In3Te2 (indium telluride) [R-3m] (at 1 GPa) was studied in PET-MAD-S 1.6 (machine-learned potential), where its volume per atom equals 30 Å³ per atom.
Within SCAN, Cr3Al4 intermetallic [I4/mmm] is found to have a formation enthalpy of -0.2 eV/atom.
Within DFT-LDA, ScB3N4 [Amm2] (Imm2 order) (remark: doubtful: a label or description may not fit the structure that was computed) is found to have an energy relative to the P-43m ordering of -183.3 meV atom⁻¹.
BaIn2O4 (barium indium oxide) [R-3m] was studied in rev-vdW-DF2, where its elastic modulus C44 equals 35.64 GPa and its Hill-averaged Poisson ratio equals 0.366.
Zr3SnS4Se4 [P3m1] was studied in r2SCAN+rVV10, where its N(E) within ~0.4 eV of EF equals 0.139 states/eV per atom.
β-moly disilicide (+3% uniaxial strain along [0001]) was studied in HSE06 hybrid DFT, where its unit cell dimension a equals 4.539 Å, its cell parameter along the c axis equals 6.744 Å, its crystal density equals 6.299 g cm⁻³, its mean NN distance equals 2.589 Å, its minimum first-shell coordination distance d_min of Mo equals 2.607 Å and its longest center-to-vertex distance in the Mo coordination polyhedron equals 2.640 Å. When unstrained MoSi2 (CrSi2 type, P6222) is measured, a = 4.605, c = 6.56 Å (low-temperature phase). When unstrained MoSi2 (β, CrSi2 type, P6222) is measured, the density is 6.32 g/cm³.
Ba3GeO [Pnma] was studied in r2SCAN meta-GGA, where its volume per atom equals 31 Å³ per atom.
rhombohedral double perovskite BiBa2SbO6 (-0.5% biaxial strain in the (0001) plane) was studied in r2SCAN meta-GGA, where its volume per atom equals 16 Å³ per atom. Experiment gives unstrained BiBa2SbO6 (R-3) a volume of 15.66 Å³/atom (diffraction).
SiGe4C3 [I-42m] (+4.5% biaxial strain in the (100) plane, other dimensions held) was studied in HSE06 hybrid DFT, where its calculated Eg equals 0.9 eV.
Within r2SCAN meta-GGA, Mn4FeRu3Ni4Ga4 [P-43m] (+0.75% uniaxial strain along [111]) is found to have a N(E) within ~0.4 eV of EF of 0.519 states/eV per atom, a spin polarization near the Fermi level of 61.39 %, a largest local magnetic moment (spin contribution) of 3.442 Bohr magnetons, a strain energy of 0.681 meV atom⁻¹ and a σ (uniaxial, tension positive) of 2.251 GPa.
MnRhNiIn intermetallic [Pmmm] was studied in WC, where its total magnetic moment per atom equals 1.1 Bohr magnetons per atom.
Within AM05, VW3 [Immm] is found to have a N(E) within ~0.2 eV of EF of 0.397 states/eV per atom and a mean magnitude of the group velocity on the Fermi surface of 7.069 10⁵ m/s.
Within B3PW91, ordered GaP0.25As0.75 [Amm2] is found to have a calculated Eg of 1.8 eV. In experiments on GaP0.25As0.75 (alloy, F-43m), the band gap is 1.72 eV (film, photoluminescence).
Within HSE06 hybrid DFT, ordered SnS0.4Se0.4Te0.2 [R3m] is found to have a calculated Eg of 0.3 eV.
Within HSE06 hybrid DFT, SrScAg2Ga2 [P-3m1] (+2.25% uniaxial strain along [0001]) is found to have a N(E) within ~0.2 eV of EF of 0.377 states/eV per atom, a strain energy of 3.280 meV atom⁻¹ and a σ (uniaxial, tension positive) of 2.006 GPa.
CdHfPd2 intermetallic [Fm-3m] was studied in SevenNet-0 (machine-learned potential), where its formation enthalpy equals -0.6 eV/atom.